compound, symmetry, experiment, theory, formation energy [eV atom⁻¹]
Cs2Cu6Au9, P4/mmm, -, PBE, -0.09
Zr4AuN2, I4/mmm, -, r2SCAN, -1.30
Cu4CdIn, F-43m, -, r2SCAN, -0.02
LuTa8Ru, P4/nmm, -, r2SCAN, -0.11
Mg2Pt, I4/mcm, "formation enthalpy = -196 kJ/mol (at 298 K, by solution calorimetry)", r2SCAN, -0.74
IrPdCuSn, F-43m, -, PBE, -0.18
PbNbSe2, P-6m2, -, r2SCANh, -0.86
AcAuZn, P6_3/mmc, -, r2SCAN, -0.71
ZnGaF5, C2/c, -, r2SCAN, -2.72
Mg(NH2)2, I-42d, -, r2SCAN+rVV10, -0.60
Ba2ZnN2, I4/mmm, -, r2SCAN+rVV10, -0.66
Ni3Ir5, P-4m2, -, r2SCAN, 0.01
CuBr-IV, -, "CuBr (sphalerite, F-43m): formation enthalpy = -25.1 kcal/mol, or -0.544 eV/atom (298 K)", r2SCAN+D4, -0.30
Sr2Ru2Al, Cmce, -, r2SCAN, -0.05
Au, Fm-3m, -, r2SCAN+rVV10, 0.00
Y2MgTe4, Fd-3m, -, r2SCAN, -1.51